Simulation summary

DFT (PBEsol) gives Mg<sub>2</sub>SeTe [P4/mmm, tetragonal] (remark: without LO-TO splitting) a top zone-centre optical mode of 244 cm-1.
r2SCAN meta-GGA gives NiCu<sub>4</sub> [I4/m, tetragonal] (remark: without LO-TO splitting) a top zone-centre optical mode of 246 cm-1.
PET-OMat-S (machine-learned potential) predicts that YCo<sub>4</sub>Ga [F-43m, cubic] (-3% uniaxial deformation along [001]) (remark: without LO-TO splitting) has a top zone-centre optical mode of 300 cm-1.
r2SCAN meta-GGA gives InGa<sub>4</sub>BAs<sub>6</sub> [P3m1, trigonal] (remark: without LO-TO splitting) a top zone-centre optical mode of 622 cm-1.
r2SCAN meta-GGA predicts that CsKRb2Li4Te4 [I4mm] (remark: without LO-TO splitting) has a top zone-centre optical mode of 318 cm-1.
rVV10 gives Sb<sub>2</sub>Se [P4/nmm, tetragonal] (remark: without LO-TO splitting) a top zone-centre optical mode of 142 cm-1.
DFT (PBEsol) gives FeNi4Ge3 [P4/mmm] (remark: without LO-TO splitting) a top zone-centre optical mode of 253 cm-1.
HSE06 hybrid DFT predicts that PbMg<sub>3</sub>SeTe<sub>3</sub> [P3m1, trigonal] (remark: without LO-TO splitting) has a top zone-centre optical mode of 290 cm-1.
HSE12s gives Ba<sub>3</sub>Ca<sub>2</sub>Bi<sub>2</sub>O<sub>2</sub> [P-4m2, tetragonal] (with the lattice vectors of Sr<sub>3</sub>Ca<sub>2</sub>Bi<sub>2</sub>O<sub>2</sub>) (remark: without LO-TO splitting) a top zone-centre optical mode of 400 cm-1.
PET-OMAD-S (machine-learned potential) predicts that ScRh<sub>3</sub>B<sub>2</sub> [P6/mmm, hexagonal] (+1.5% shear deformation between [0001] and [1-100]) (remark: without LO-TO splitting) has a top zone-centre optical mode of 647 cm-1.
MEAM (force field) gives Pt<sub>7</sub>Ni<sub>2</sub> [P-31m, trigonal] ((11-20) plane strained biaxially by +2.4%, remaining dimensions unchanged) (remark: without LO-TO splitting) a top zone-centre optical mode of 168 cm-1.
r2SCAN meta-GGA predicts that Ba2Eu2InGa3Al4 [I4mm] (remark: without LO-TO splitting) has a top zone-centre optical mode of 267 cm-1.
HSE06 hybrid DFT predicts that TiAg [Pmma, orthorhombic] (remark: without LO-TO splitting) has a top zone-centre optical mode of 218 cm-1.
r2SCAN meta-GGA predicts that In<sub>2</sub>BN<sub>2</sub>P [Imm2, orthorhombic] (remark: without LO-TO splitting) has a top zone-centre optical mode of 859 cm-1.
rVV10 predicts that GaSeH [P1, triclinic] (remark: doubtful: the differences between the cells may be largely numerical noise or rounding; without LO-TO splitting) has a top zone-centre optical mode of 4272 cm-1.
DFT (PBEsol) gives ScIn<sub>2</sub>N<sub>3</sub> [P-3m1, trigonal] (under biaxial strain of -1.5% in the (0001) plane) (remark: without LO-TO splitting) a top zone-centre optical mode of 602 cm-1.
DFT (PBEsol) gives CuAl<sub>4</sub>GaO<sub>8</sub> [R3m, rhombohedral] (remark: without LO-TO splitting) a top zone-centre optical mode of 769 cm-1.
DFT (PBEsol) predicts that Hg<sub>2</sub>STe [P-4m2, tetragonal] (under biaxial strain of +3% in the (001) plane) (remark: without LO-TO splitting) has a top zone-centre optical mode of 202 cm-1.
PET-OMAD-S (machine-learned potential) gives CaGa<sub>2</sub>O<sub>4</sub> [Fd-3m, cubic] (remark: without LO-TO splitting) a top zone-centre optical mode of 678 cm-1.
DFT (PBEsol) predicts that LaYC4 [Cmmm] (remark: without LO-TO splitting) has a top zone-centre optical mode of 1672 cm-1.
MACE-MPA-0 (machine-learned potential) gives V2BC [Amm2] (remark: without LO-TO splitting) a top zone-centre optical mode of 489 cm-1.
DFT (PBEsol) predicts that Sn<sub>2</sub>PbSi [I-42d, tetragonal] (remark: without LO-TO splitting) has a top zone-centre optical mode of 319 cm-1.
DFT (PBEsol) gives IrCuAl<sub>2</sub> [P-6m2, hexagonal] (with the lattice vectors of NiCuAl<sub>2</sub>) (remark: without LO-TO splitting) a top zone-centre optical mode of 397 cm-1.
r2SCAN+D3(BJ) gives ZnPS3 [C2/m] (remark: without LO-TO splitting) a top zone-centre optical mode of 569 cm-1. Measurements on ZnPS3 (C2/m) find a highest zone-centre phonon of 578 cm⁻¹ (at room temperature, by Raman spectroscopy, on a single crystal).
r2SCAN meta-GGA gives full-Heusler FeCo<sub>2</sub>Ge (+1.2% uniaxial deformation along [110]) (remark: without LO-TO splitting) a top zone-centre optical mode of 256 cm-1.
r2SCAN meta-GGA predicts that MgZn<sub>5</sub>Se<sub>6</sub> [Pmm2, orthorhombic] (remark: without LO-TO splitting) has a top zone-centre optical mode of 305 cm-1.
PET-OMat-S (machine-learned potential) predicts that Co2NiAl [P4/mmm] (-2% uniaxial strain along [110]) (remark: without LO-TO splitting) has a top zone-centre optical mode of 361 cm-1.
r2SCAN meta-GGA predicts that Fr2PdH6 [Fm-3m] (remark: without LO-TO splitting) has a top zone-centre optical mode of 1958 cm-1.
DFT-LDA gives Sn<sub>3</sub>TeSe<sub>5</sub> [R3, rhombohedral] (under biaxial strain of -0.75% in the (0001) plane) (remark: without LO-TO splitting) a top zone-centre optical mode of 238 cm-1.
DFT (PBEsol) gives PdAuIn<sub>2</sub> [P4/mmm, tetragonal] (at 10 gigapascals) (remark: without LO-TO splitting) a top zone-centre optical mode of 175 cm-1.
DFT (PBEsol) predicts that zinc-blende GaSb (at 1 gigapascals) (remark: without LO-TO splitting) has a top zone-centre optical mode of 227 cm-1. As measured, GaSb (F-43m) has a highest zone-centre phonon of 226 cm⁻¹ (by Raman scattering, on a bulk sample).
r2SCAN meta-GGA gives HfO<sub>2</sub> [P4<sub>2</sub>/nmc, tetragonal] (under biaxial strain of +1.2% in the (100) plane) (remark: without LO-TO splitting) a top zone-centre optical mode of 675 cm-1. Experimentally, unstrained HfO2 (monoclinic, P21/c) has a highest zone-centre phonon of 774 cm⁻¹ (highest Raman-active mode, Raman spectroscopy).